Calculated properties

| crystal | symmetry | system | method | remark | result | experiment |
|---|---|---|---|---|---|---|
| Mn3Ni3Cd2C2 | P4mm | - | DFT-PBE | - | magnetic moment 0.6 μB/atom | - |
| niobium indium carbide MAX phase | - | +1.5% biaxial strain in the (11-20) plane, other dimensions held | WC | - | computed band gap 0.0 eV | unstrained Nb2InC (P63/mmc): band gap 0 eV (a metal, no gap) |
| iron nickel boride (Fe3NiB2) | Fmm2, No. 42 | +3.6% shear strain between [100] and [010] | DFT-PBE | - | magnetic moment 1.1 μB/atom | - |
| barium strontium chloride (BaSrCl4) | P4/mmm, No. 123 | - | DFT-PBE | - | static dielectric constant 9 | - |
| copper gallium silicide (Cu6GaSi) | Pmm2, No. 25 | - | DFT-PBEsol | - | volume 12 Å³/atom | - |
| famatinite-type AlGa3As4 | - | - | MACE-MPA-0 (machine-learned potential) | - | volume 24 Å³/atom | - |
| alpha-gallium oxide | R-3c, No. 167 | - | GFN1-xTB (tight binding) | - | volume 10 Å³/atom | Ga2O3 (C2/m): volume 10.44 Å³/atom (273 K, diffraction) |
| scandium titanium nitride (Sc3TiN4) | Pm-3m, No. 221 | - | PET-MAD-S 1.6 (machine-learned potential) | - | bulk modulus 225 GPa | - |
| InGaNAs | Pm | -0.5% biaxial strain in the (001) plane | MACE-MPA-0 (machine-learned potential) | - | volume 19 Å³/atom | - |
| MgSiN2 | P3m1 | +1.5% biaxial strain in the (0001) plane, other dimensions held | DFT-HSE06 | - | computed smallest direct gap 2.531 eV | MgSiN2 (Pna21): smallest direct gap 6.35 eV (film, optical transmittance) |
| In3PAs2 | I-4m2, No. 119 | - | MACE-MPA-0 (machine-learned potential) | - | energy relative to the C2221 order 5.354 meV/atom | - |
| TaNbMo2Ni12 intermetallic | Pmm2, No. 25 | -1.5% biaxial strain in the (001) plane | MACE-MPA-0 (machine-learned potential) | - | volume 12 Å³/atom | - |
| ZnPbSTe | P4/mmm, No. 123 | at 1.5 GPa | optB88-vdW | - | computed band gap 0.0 eV | - |
| GaAlS3 | Cm | - | HSE06@PBE | - | computed smallest direct gap 2.345 eV | - |
| scandium cadmium indium oxide (ScCdInO4) | Imma, No. 74 | +1.5% uniaxial strain along [100] | MACE-MPA-0 (machine-learned potential) | - | energy relative to the unstrained cell 1.384 meV/atom; uniaxial stress, positive in tension 2.106 GPa | - |
| GeTiO4 | P312, No. 149 | +0.5% biaxial strain in the (0001) plane | AM05 | doubtful | hole mass (harmonic mean over directions) 2.376 m_e | - |
| Al2PAs | P-4m2, No. 115 | - | GFN1-xTB (tight binding) | - | elastic constant C44 42.56 GPa; Poisson's ratio (Hill average) 0.295; Vickers hardness (empirical estimate) 4.937 GPa; longitudinal speed of sound in a polycrystal 6.039 km/s; transverse speed of sound in a polycrystal 3.254 km/s; elastic Debye temperature 389.0 K | - |
| Cr4Mo4CN7 | P3m1, No. 156 | +0.8% biaxial strain in the (0001) plane | DFT-PBE | doubtful | strain normal to the (0001) plane -0.404 % | - |
| zinc hafnium tin oxide (Zn2HfSnO6) | R3, No. 146 | +2.4% biaxial strain in the (11-20) plane, other dimensions held | DFT-PBEsol | - | computed band gap 2.6 eV | - |
| Pt3TeSe3S2 | R3, No. 146 | - | PET-OMAD-S (machine-learned potential) | - | volume 20 Å³/atom | - |
| VW3S5Se3 | P3m1, No. 156 | +1% biaxial strain in the (0001) plane | rev-vdW-DF2 | - | magnetic moment 0.1 μB/atom | - |
| geikielite (magnesium titanate) | R-3, No. 148 | - | rev-vdW-DF2 | - | volume 11 Å³/atom | volume 10.26 Å³/atom (diffraction) |
| nickel tin antimonide (Ni3Sn2Sb2) | C2/m, No. 12 | +1% uniaxial strain along [001] | DFT-PBE | - | longest distance from Sb to its first shell of neighbours 2.773 Å; mean transverse strain -0.316 % | - |
| Mg2SO | P4/mmm, No. 123 | - | PET-MAD-S 1.6+D3(BJ) (machine-learned potential) | - | volume 14 Å³/atom | - |
| scandium manganese tin silicide (ScMn6Sn3Si3) | P-6m2, No. 187 | - | PET-OMat-S (machine-learned potential) | - | lowest optical phonon at the zone centre (negative if imaginary) 94.33 cm⁻¹ | - |
| hafnium titanium silicide (HfTi7Si8) | Pm, No. 6 | -4.5% biaxial strain in the (001) plane | DFT-PBEsol | - | density of states within about 0.4 eV of the Fermi level 0.417 states/eV per atom; energy relative to the unstrained cell 59.59 meV/atom; mean in-plane stress, positive in tension -13.97 GPa | - |
| barium calcium zirconium oxide (BaCaZr2O6) | P4/mmm, No. 123 | - | DFT-r2SCAN | - | volume 14 Å³/atom | - |
| antifluorite K2PtCl6 | Fm-3m | - | HSE06@PBE | - | computed smallest direct gap 3.147 eV | - |
| Zn2SnGeO6 | R3 | -4.5% biaxial strain in the (0001) plane, other dimensions held | SevenNet-l3i5 (machine-learned potential) | - | energy relative to the unstrained cell 70.64 meV/atom; mean in-plane stress, positive in tension -25.55 GPa | - |
| LiSbO2 | P4mm, No. 99 | +1.6% uniaxial strain along [110], other dimensions held | rev-vdW-DF2 | - | lowest optical phonon at the zone centre (negative if imaginary) 236.9 cm⁻¹ | - |
| Zn6STe5 | Cm, No. 8 | +2% biaxial strain in the (010) plane, other dimensions held | DFT-PBE | - | mean distance to the nearest neighbour 2.597 Å; shortest distance from Te to its first shell of neighbours 2.652 Å; longest distance from Te to its first shell of neighbours 2.749 Å | - |
| gallium arsenide | - | - | PBE+D3(BJ) | - | shear modulus (Hill average) 42.43 GPa; Young's modulus (Hill average) 105.3 GPa; elastic constant C11 106.6 GPa; elastic constant C12 48.19 GPa; elastic constant C44 54.49 GPa | shear modulus 46.6 GPa, Young's modulus 119 GPa (single crystal), C11 118.77 GPa (β-ZnS type, single crystal, 298 K), C12 53.72 GPa (zincblende, single crystal, 298 K, adiabatic), C44 59.52 GPa (single crystal, 298 K) |